First-principles data

Calculations on Ag1 Ba1 Zn2 (R-3m) with PET-OMAD-S (machine-learned potential) yield a cell volume per atom of 25 Å^3/atom.
With PBEsol+D3(BJ), we obtain for zinc blende GaN (F-43m) (+2.4% (110) biaxial strain) a wavenumber of the lowest-lying optical phonon at the Brillouin zone centre (negative if imaginary) of 507.5 cm⁻¹, a relative permittivity εr (electronic contribution, averaged over directions) of 6.162 and a static refractive index n(0) averaged over directions of 2.482. Experimentally, unstrained GaN (zinc blende, F-43m) has an electronic permittivity of 5.35 (single crystal, 300 K). Experimentally, unstrained GaN (zincblende, F-43m) has a refractive index of 2.25 (at 1550 nm).
Calculations on Al2 Ni1 (Immm) with PBEsol (remark: without LO-TO splitting) yield a highest Γ-point phonon frequency of 454 cm⁻¹.
Calculations on Al3 C3 Sc1 (P63/mmc) with r2SCAN yield an a-axis length of 3.346 Å, a unit-cell edge length c of 16.72 Å, a theoretical density of 3.317 g cm⁻³ and an average nearest-neighbor distance of 2.060 Å. When Al3 C3 Sc1 (P63/mmc) is measured, a = 3.355, c = 16.776 Å (diffraction).
With HSE06, we obtain for Cu2 Si2 Y1 (I4/mmm) (remark: without LO-TO splitting) a highest Γ-point phonon frequency of 459 cm⁻¹.
Calculations on Rb2CsTeH (P4/mmm) with HSE12s yield a calculated band gap of 3.0 eV.
With LDA, we obtain for P2 Pb1 Zn1 (I-42d) a formation energy per atom of 0.0 eV atom⁻¹.
Calculations on Bi1 K1 Mg1 (P4/nmm) (under 4 GPa) with HSE06 yield a calculated band gap of 1.4 eV. When Bi1 K1 Mg1 (P4/nmm) at ambient pressure is measured, the band gap is 0.02 eV (single crystal, 5.2 K, scanning tunnelling spectroscopy).
Calculations on Al2 Ba1 O6 Ti1 (R-3) with PET-OMat-S (machine-learned potential) yield a Voigt–Reuss–Hill shear modulus of 81.30 GPa, a Hill-averaged Young's modulus of 195.3 GPa, an elastic stiffness coefficient c11 of 268.8 GPa, an elastic stiffness coefficient c12 of 65.44 GPa, an elastic stiffness coefficient c13 of 36.80 GPa and an elastic stiffness coefficient c33 of 185.8 GPa.
With HSE06, we obtain for Al2 Ga1 P3 (Immm) (in the GaAl2As3 lattice) (remark: without LO-TO splitting) a highest Γ-point phonon frequency of 225 cm⁻¹.
With HSE06, we obtain for Ba1 Mg3 Te4 (Pm-3m) a calculated band gap of 0.5 eV.
With PET-MAD-S 1.6 (machine-learned potential), we obtain for Al1 As1 Ga5 P5 (P3m1) a formation energy per atom of -0.5 eV atom⁻¹.